Calculations on Sb₂AsS₂ (space group C2/m, #12) (+3% (100) biaxial strain) with r²SCAN+D3(BJ) yield a volume per atom of 25.4 Å^3/atom. Measurements on unstrained Sb2AsS2 (C2/m) find a volume of 24.04 Å³/atom (diffraction).

With PET-OMat-S (machine-learned potential), we obtain for Ti₆CrSb₂ (space group Amm2, #38) a volume per atom of 17.7 Å^3/atom.

With rVV10, we obtain for C14H16N2S6 (space group P-1) (at 4 GPa) a volume per atom of 9.5 Å^3/atom.

With HSE03+SOC, we obtain for BaCuSO (space group Pmmm, #47) (uniaxially strained by -0.75% along [001]) a volume per atom of 20.2 Å^3/atom.

With EAM (force field), we obtain for CoAu₆Al (space group P4/mmm, #123) (remark: not the ground state) a volume per atom of 16.2 Å^3/atom.

Calculations on Ti₂Ag (space group I4/mmm, #139) (uniaxially strained by +0.75% along [100]) with DFT (r2SCAN) yield a volume per atom of 17.1 Å^3/atom.

With rSCAN, we obtain for ZrRhAl₅ (space group P4/mmm, #123) a volume per atom of 16.8 Å^3/atom.

Calculations on CoNi5Cu4 (space group P4/mmm) (-0.8% uniaxial strain along [100]) with DFT (PBEsol) yield a volume per atom of 10.7 Å^3/atom.

With HISS, we obtain for Sc2PdGa2 (space group P4/mbm) a volume per atom of 18.1 Å^3/atom.

Calculations on Y3FeAl5 (space group P-62m) with DFT (PBEsol) (remark: not the ground state) yield a volume per atom of 19.7 Å^3/atom.

Calculations on Sc₅Co₄Si (space group P4/mmm, #123) with SevenNet-l3i5 (machine-learned potential) yield a volume per atom of 15.9 Å^3/atom.

With DFT (PBEsol), we obtain for HfTiSiGe (space group P2₁/m, #11) (+0.8% (001) biaxial strain) a volume per atom of 16.3 Å^3/atom.